formula	symmetry	case	lab value	method	remark	result
Mg2PbZnSe4	#121	-	-	mBEEF	-	energy of formation -0.95 eV per atom
BaCa2O3	#71	-	-	HLE17	doubtful	mean electron mass 0.62 electron masses
In4BP2As3	#160	-	-	PET-OMat-S (machine-learned potential)	-	lowest optical phonon at the zone centre (negative if imaginary) 33.78 cm⁻¹
Y2O2IBr	#12	-	-	r²SCAN+D3(BJ)	-	hole mass (harmonic mean over directions) 0.803 m_e; highest zone-centre vibration of the computed cell 516.7 cm⁻¹; energy of mixing from YOBr and YOI in the R-3m structure -3.272 meV/atom
Au3TaSe4	#215	-	-	PBEsol	doubtful: two programs disagree under PBEsol	volume 27.1 Å³ per atom
SnS2	Fd-3m	-3.6% uniaxial strain along [001]	-	PBEsol	-	volume 22.9 Å³ per atom
BeCu2Cl4	I-42m	at 8 GPa	-	PBEsol	-	theoretical smallest direct gap 2.556 eV
Sc2RhZn	#123	-	-	LDA	-	volume 16.6 Å³ per atom
zinc-blende GaAs	-	under +6.75% shear between [001] and [110]	unstrained GaAs (F-43m): highest zone-centre phonon = 268.2 cm⁻¹ (far-infrared ellipsometry)	r²SCAN	without LO-TO splitting	top optical phonon 274 cm⁻¹
PbHg3SeTe3	#160	-	-	revTPSS	doubtful: it includes the strain energy of another functional's geometry	energy of formation -0.09 eV per atom
BaScZn2Ge2	P-3m1	-	-	r²SCAN	-	theoretical band gap 0.00 eV
GaAlO2	#166	+2.4% axial strain in the [1-100] direction	-	PET-MAD-S 1.6 (machine-learned potential)	without LO-TO splitting	top optical phonon 766 cm⁻¹
NiAsS	#31	-	-	PBEsol	-	lowest optical phonon at the zone centre (negative if imaginary) 121.9 cm⁻¹
PdCuZn2	Fm-3m	-	-	HISS	-	density of states within about 0.2 eV of the Fermi level 0.241 states/eV per atom; mean Fermi velocity 14.29 10⁵ m/s
BaScGeF	#129	-	-	SevenNet-0 (machine-learned potential)	-	elastic constant C44 27.71 GPa; Poisson's ratio (Hill average) 0.340; longitudinal speed of sound in a polycrystal 4.302 km/s; transverse speed of sound in a polycrystal 2.119 km/s; elastic Debye temperature 241.7 K
Mg6GeO8	Fm-3m	-	-	r²SCAN	-	energy of formation -2.77 eV per atom
ZrNbCO	P4/mmm	on the lattice of ZrNbCN	-	r²SCAN	-	density of states within about 0.2 eV of the Fermi level 0.380 states/eV per atom; mean Fermi velocity 7.664 10⁵ m/s; Drude plasma energy (mean over directions) 7.301 eV; Drude plasma energy (in the basal plane) 8.184 eV; Drude plasma energy (along c) 5.092 eV; resistivity times mean free path, ρλ (mean over directions) 7.484 10⁻¹⁶ Ω m²
Ba2LaTaSe6	#148	-	-	r²SCAN+D3(BJ)	-	volume 30.3 Å³ per atom
NbMo3C2N2	#164	-	-	RPA@r²SCAN	doubtful: it includes the strain energy of another functional's geometry	energy of formation -0.36 eV per atom
MgBi2O6	#136	-	band gap = 1.8 eV (powder, optical band gap)	optB88-vdW	doubtful: the k-points may have missed a band edge, or a crossing of bands	theoretical band gap 0.16 eV
Li5BiF8	#12	-	-	SevenNet-0 (machine-learned potential)	-	energy of formation -2.70 eV per atom
ZrWMo2Si8	#123	-	-	PET-OMat-S (machine-learned potential)	-	elastic constant C44 151.9 GPa; Poisson's ratio (Hill average) 0.203; longitudinal speed of sound in a polycrystal 7.296 km/s; transverse speed of sound in a polycrystal 4.452 km/s; elastic Debye temperature 603.1 K
Ge2N2O	#9	-	-	r²SCAN	-	theoretical band gap 3.20 eV
AuAgIn	#129	-	-	r²SCAN+SOC	-	density of states within about 0.2 eV of the Fermi level 0.317 states/eV per atom
InGaS2	#140	-	-	PET-OMAD-S (machine-learned potential)	without LO-TO splitting	top optical phonon 370 cm⁻¹
Ag2CuAsSe4	#82	-	-	HSE06	-	mean electron mass 0.08 electron masses
Pb2In2O5	#123	-	-	HSE06	-	lowest optical phonon at the zone centre (negative if imaginary) -164.2 cm⁻¹
γ-CuTi-type TiAg	-	under +2.4% shear between [100] and [001]	-	optB88-vdW	-	density of states within about 0.2 eV of the Fermi level 0.520 states/eV per atom; mean Fermi velocity 3.623 10⁵ m/s; energy relative to the unstrained cell 1.634 meV/atom; shear stress 1.291 GPa
AgAl4	I4/mmm	-	-	r²SCAN	doubtful	density of states within about 0.2 eV of the Fermi level 0.304 states/eV per atom
La2Hf2O7	#12	-	-	MACE-MPA-0+D3(BJ) (machine-learned potential)	-	shear modulus (Hill average) 21.61 GPa; Young's modulus (Hill average) 60.14 GPa; Poisson's ratio (Hill average) 0.391; longitudinal speed of sound in a polycrystal 4.397 km/s; transverse speed of sound in a polycrystal 1.858 km/s; elastic Debye temperature 238.6 K
Na2Hf2O5	#12	-	-	HSE06	-	theoretical smallest direct gap 5.042 eV
WPt2S6	#12	-	-	HISS	-	theoretical band gap 0.00 eV